Computed values

Task: estimate the r²SCAN result for Ca12Sb3B4O12As in P63/mmc, #194.
Answer: bulk modulus 67 GPa

Q: What does r²SCAN give for MoP in P-6m2?
A: The energy of formation is -0.71 eV/atom.

Task: estimate the r²SCAN result for PbZr5HfBa in Cmcm, #63.
Answer: shear modulus 24 GPa and Young's modulus 62 GPa

Q: What does r²SCAN give for Ti16Ru15Cu in Fm-3m?
A: The shear modulus is 109 GPa and the Young's modulus is 281 GPa.

Q: What does HSE give for Al3GaO6 in Pc, #7?
A: The energy of formation is -2.84 eV/atom.

Task: estimate the r²SCAN result for the (01-11) surface plane of PbLi2Te2 in P-3m1, #164.
Answer: surface energy 0.24 J/m2

Task: estimate the r²SCAN result for the (110) surface plane of Co2MnV in Fm-3m, #225.
Answer: surface energy 2.54 J/m2

Q: What does r²SCAN give for Ti6Ni17Ge4Si3 in I4mm?
A: The shear modulus is 91 GPa and the Young's modulus is 238 GPa.

Task: estimate the G0W0 from r2SCAN, with the vacuum from r2SCAN result for the (101) surface plane of Li6TeS2 in Immm, #71.
Answer: ionisation energy by G0W0 5.55 eV and electron affinity by G0W0 1.23 eV

Task: estimate the r²SCAN result for Ir in Cm, #8.
Answer: shear modulus 125 GPa and Young's modulus 321 GPa
Experimentally, Ir (Fm-3m) has a Young's modulus of 524 GPa (annealed). Experimentally, Ir (fcc, Fm-3m) has a shear modulus of 210 GPa (293 K).

Q: What does a learned potential, on a structure that the potential relaxed and DFT didn't give for Ga4Au3K in P4/mmm, #123?
A: The volume by a learned potential, on a structure that it relaxed and DFT didn't is 20.60 Å³ per atom, the formation energy by a learned potential, on a structure that it relaxed and DFT didn't is -0.221 eV per atom and the energy above rivals by a learned potential, on a structure that it relaxed and DFT didn't is 43 meV per atom.

Task: estimate the r²SCAN result for ScBiSrBaO6 in R3, #146.
Answer: energy of formation -2.66 eV/atom

Q: What does HSE06, as a correction to r2SCAN give for the (010) surface of Th2B2O7 in P-1 (against: SiC)?
A: The ionisation energy by HSE06 is 7.47 eV and the electron affinity by HSE06 is 1.13 eV.

Task: estimate the r²SCAN result for the (001) surface of KCu2H3P2O8F2 in C2/m.
Answer: surface energy 0.30 J/m2

Task: estimate the r2SCAN+rVV10 result for the (100) surface of CuBe2P2N5 in Cmc21.
Answer: surface energy 1.07 J/m2

Q: What does GGA-PBEsol give for Ba2Mg3Bi3 in P63/mcm?
A: The net moment is 0.00 μB/atom.

Task: estimate the HSE result for Sn3PbO8 in C2/c, #15.
Answer: computed least direct gap 2.22 eV

Task: estimate the r2SCAN+rVV10 result for the (20-23) surface plane of Al4AsP3 in P63mc, #186.
Answer: surface energy 1.24 J/m2

Task: estimate the the study of adsorption in HSE06+D4 (starting from r2SCAN's structures) result for the (11-20) surface plane of 10H-ZnS in P63mc, #186.
Answer: adsorption energy of CO by HSE06+D4 -0.43 eV

Task: estimate the GGA-PBEsol result for the (210) surface plane of Zr4ON3 in Pm-3m, #221.
Answer: surface energy 2.20 J/m2

Task: estimate the r²SCAN result for ThBe13 in Fm-3c.
Answer: volume 9.9 Å³/atom
Experimentally, it has a volume of 10.03 Å³/atom (diffraction).

Task: estimate the HSE result for BiAgOTe in P4/nmm, #129 (remark: with spin-orbit coupling).
Answer: energy above competing phases 41 meV/atom

Task: estimate the r²SCAN result for the (101) surface plane of Ga2Pt3GeSi3 in Pcca, #54.
Answer: surface energy 1.08 J/m2

Q: What does derived from HSE06, and from the study of a defect (r2SCAN, against HSE06's band edges, with one trapped carrier's self-interaction removed) give for silicon substituting for vanadium (Si_V) in VAcO4 in Cmce, #64?
A: The distance of the dopant's acceptor level from the nearer band edge is 1.84 eV.

Task: estimate the r2SCAN+U, at the ground state's structure result for AlLaBr6 in C2/c, #15.
Answer: estimated depth of Ce³⁺'s 5d level below the conduction band 0.81 eV

Q: What does r²SCAN give for CsSc3Hf2N6 in P-3m1?
A: The shear modulus is 104 GPa and the Young's modulus is 259 GPa.

Task: estimate the r²SCAN result for Bi2Hf5H4 in I4/mmm, #139.
Answer: energy of formation -0.36 eV/atom

Task: estimate the r2SCAN+rVV10 result for VTaRbCsN4 in I-4, #82.
Answer: density 5.60 g/cm³, energy above competing phases 21 meV/atom and cohesive energy 5.30 eV/atom

Task: estimate the r²SCAN result for Al2BaLi2O2N2 in P4/m, #83.
Answer: bulk modulus 105 GPa

Q: What does GGA-PBEsol give for Zr2CeNaN4 in R-3m, #166 (remark: the magnetic order is undecided)?
A: The largest atomic moment is 0.49 μB, the magnetisation is 0.09 T, the size of the spin polarisation at Fermi level is 8 % and the lead of parallel spins over the best other order is 0.0 meV per magnetic atom.

Q: What does r²SCAN give for the (10-14) surface of YHfN2 in R-3m?
A: The work function is 1.60 eV.

Task: estimate the r²SCAN result for Ti4Cu2O9 in P-1, #2 (spin-unpolarized).
Answer: volume 12.5 Å³/atom